Calculated properties

[AM05] MnFe₂Pt₂Pd (P4/mmm): volume = 13.6 Å³ per atom
[HSEsol] KAuSe (Cmcm): calculated band gap = 2.69 eV
[DFT-PBEsol] Ga₂Al₅As₇ (R3m): volume = 22.9 Å³ per atom
[DFT-HSE06] hexagonal GeO₂, +0.75% [11̄00] uniaxial strain: lattice constant a = 5.093 Å, lattice constant c = 5.687 Å, density = 4.100 g/cm³, mean distance to the nearest neighbour = 1.736 Å, shortest distance from Ge to its first shell of neighbours = 1.736 Å, longest distance from Ge to its first shell of neighbours = 1.742 Å; vs lab value: unstrained GeO2 (alpha-quartz type, P3221): a = 4.987, c = 5.652 Å (300 K, diffraction); unstrained GeO2 (hexagonal quartz-like, P3121): density = 4.28 g/cm³
[rev-vdW-DF2] Sn2As2Te5 (P-3m1), -1.5% biaxial strain in the (0001) plane: volume = 29.4 Å³ per atom
[MACE-MPA-0 (machine-learned potential)] ordered SrS₀.₈Se₀.₂ (C2/m) (remark: without LO-TO splitting): highest zone-center phonon = 221 cm⁻¹
[DFT (LDA)] Ir₃Sn₄ (C2/m), -3.6% uniaxial deformation along [100], cell otherwise fixed: density of states within about 0.2 eV of the Fermi level = 0.530 states/eV per atom
[SevenNet-0 (machine-learned potential)] HfMgTi₂Bi₂ (I4mm): formation energy = -0.18 eV per atom